tetragonal Ba₃PtO₄ [I4/mmm]; hybrid DFT (HSE06); computed smallest valence-to-conduction band separation at the same k-point 3.09 eV
monoclinic Ag₂CdSiS₄ [Pc]; hybrid DFT (HSE06); computed smallest valence-to-conduction band separation at the same k-point 2.63 eV; computed band gap including spin-orbit coupling 2.55 eV [observed: Ag2CdSiS4 (Pmn21): band gap 2.56 eV (powder, diffuse reflectance)]
trigonal lithium zirconium nitride (Li₂ZrN₂) [P3̄m1]; hybrid DFT (HSE06); computed smallest valence-to-conduction band separation at the same k-point 3.54 eV; computed band gap including spin-orbit coupling 2.75 eV
orthorhombic ScAl₃N₄ [Amm2]; hybrid DFT (HSE06); computed smallest valence-to-conduction band separation at the same k-point 4.38 eV
orthorhombic titanium oxide sulfate (TiO(SO₄)) [Pna2₁]; DFT (r2SCAN); computed smallest valence-to-conduction band separation at the same k-point 3.09 eV
monoclinic Pb₃TiO₅ [P2₁]; hybrid DFT (HSE06); computed smallest valence-to-conduction band separation at the same k-point 3.82 eV; computed band gap including spin-orbit coupling 3.44 eV; ρ_calc 7.33 g/cm^3; energy above the lowest-energy combination of other phases 19 meV/atom
monoclinic Mg₂GaSbN₄ [Pc]; hybrid DFT (HSE06); computed smallest valence-to-conduction band separation at the same k-point 2.89 eV
wurtzite gallium mononitride; hybrid DFT (HSE06); computed smallest valence-to-conduction band separation at the same k-point 3.21 eV; computed band gap including spin-orbit coupling 3.20 eV; ρ_calc 6.11 g/cm^3; energy above the lowest-energy combination of other phases -554 meV/atom [observed: band gap 3.5 eV (bulk), band gap 3.51 eV (wurtzite, 2 K), density 6.1 g/cm³ (wurtzite, 300 K)]
LaAsO3 [P21/m]; hybrid DFT (HSE06); computed smallest valence-to-conduction band separation at the same k-point 3.97 eV; ρ_calc 6.16 g/cm^3; energy above the lowest-energy combination of other phases 13 meV/atom
monoclinic LaGaTe₂ [P2₁/m]; r²SCANh; computed smallest valence-to-conduction band separation at the same k-point 1.70 eV; ρ_calc 6.45 g/cm^3; energy above the lowest-energy combination of other phases 43 meV/atom
hexagonal SrBe₃O₄ [P6̄2c]; hybrid DFT (HSE06); computed smallest valence-to-conduction band separation at the same k-point 5.72 eV
B1 yttrium(III) nitride; hybrid DFT (HSE06); computed smallest valence-to-conduction band separation at the same k-point 1.55 eV; computed band gap including spin-orbit coupling 1.06 eV [observed: smallest direct gap 1.45 eV (powder, optical absorption edge), band gap 1.5 eV]
Mg2V3O9 [Cc]; r²SCAN+U; computed smallest valence-to-conduction band separation at the same k-point 1.64 eV
tetragonal Cu₂InBSe₄ [I4̄]; hybrid DFT (HSE06); computed smallest valence-to-conduction band separation at the same k-point 1.72 eV; computed band gap including spin-orbit coupling 1.62 eV
cubic Ba₂CaTeO₆ [Fm3̄m]; HSEsol; computed smallest valence-to-conduction band separation at the same k-point 5.55 eV; ρ_calc 6.21 g/cm^3; energy above the lowest-energy combination of other phases -86 meV/atom [observed: density 6.04 g/cm³ (perovskite-type, X-ray density)]
triclinic Bi₄Ta₂O₁₁ [P1̄]; hybrid DFT (HSE06); computed smallest valence-to-conduction band separation at the same k-point 4.14 eV; computed band gap including spin-orbit coupling 3.76 eV; ρ_calc 9.16 g/cm^3; energy above the lowest-energy combination of other phases -1 meV/atom [observed: Bi4Ta2O11 (phase not stated): density 9.306 g/cm³ (from XRD lattice parameters)]
trigonal Au₂InGaO₄ [P3̄m1]; hybrid DFT (HSE06); computed smallest valence-to-conduction band separation at the same k-point 2.70 eV
tetragonal Ag₆SiO₄(SeO₄) [I4₁/amd]; hybrid DFT (HSE06); computed smallest valence-to-conduction band separation at the same k-point 0.81 eV; computed band gap including spin-orbit coupling 0.81 eV
ilmenite-type zinc tin trioxide; hybrid DFT (HSE06); computed smallest valence-to-conduction band separation at the same k-point 3.42 eV; computed band gap including spin-orbit coupling 3.34 eV [observed: optical gap 3.7 eV (at an unstated temperature, by optical absorption)]
tetragonal CuZn₂GaSe₄ [I4̄]; hybrid DFT (HSE06); computed smallest valence-to-conduction band separation at the same k-point 1.64 eV; computed band gap including spin-orbit coupling 1.55 eV; ρ_calc 5.32 g/cm^3; energy above the lowest-energy combination of other phases 6 meV/atom
tetragonal Zn₃BeO₄ [I4̄2m]; hybrid DFT (HSE06); computed smallest valence-to-conduction band separation at the same k-point 3.37 eV; ρ_calc 5.38 g/cm^3; energy above the lowest-energy combination of other phases 50 meV/atom
tetragonal Cu₂CdSiSe₄ [I4̄2m]; hybrid DFT (HSE06); computed smallest valence-to-conduction band separation at the same k-point 1.55 eV; computed band gap including spin-orbit coupling 1.48 eV
zinc orthosilicate-III [Pnma]; DFT (r2SCAN); computed smallest valence-to-conduction band separation at the same k-point 3.38 eV [observed: Zn2SiO4 (willemite, R-3): band gap 5.4 eV]
Na6SrBr8 [Fm-3m]; hybrid DFT (HSE06); computed smallest valence-to-conduction band separation at the same k-point 5.50 eV
orthorhombic Ca₂Ga₂O₂Se₃ [Pnma]; hybrid DFT (HSE06); computed smallest valence-to-conduction band separation at the same k-point 2.99 eV
orthorhombic Mg₂HgTe₃ [Cmc2₁]; hybrid DFT (HSE06); computed smallest valence-to-conduction band separation at the same k-point 2.19 eV; computed band gap including spin-orbit coupling 1.90 eV
pseudobrookite Ga₂TiO₅; hybrid DFT (HSE06); computed smallest valence-to-conduction band separation at the same k-point 4.72 eV; computed band gap including spin-orbit coupling 4.63 eV
cubic Ca₆TiO₈ [Fm3̄m]; r²SCANh; computed smallest valence-to-conduction band separation at the same k-point 4.92 eV; ρ_calc 3.33 g/cm^3; energy above the lowest-energy combination of other phases 14 meV/atom
perovskite LaTmO₃; hybrid DFT (HSE06) (remark: 4f levels left out); computed smallest valence-to-conduction band separation at the same k-point 6.45 eV
orthorhombic CdZn₄Te₄S [Imm2]; r²SCAN+rVV10; computed smallest valence-to-conduction band separation at the same k-point 1.54 eV
triclinic K₄UO₅ [P1̄]; hybrid DFT (HSE06); computed smallest valence-to-conduction band separation at the same k-point 4.17 eV; computed band gap including spin-orbit coupling 3.85 eV; ρ_calc 4.34 g/cm^3; energy above the lowest-energy combination of other phases -38 meV/atom
In4Se3 [Pnnm]; hybrid DFT (HSE06); computed smallest valence-to-conduction band separation at the same k-point 0.61 eV; computed band gap including spin-orbit coupling 0.59 eV [observed: band gap 0.62 eV (optical measurement), band gap 0.65 eV (approximate)]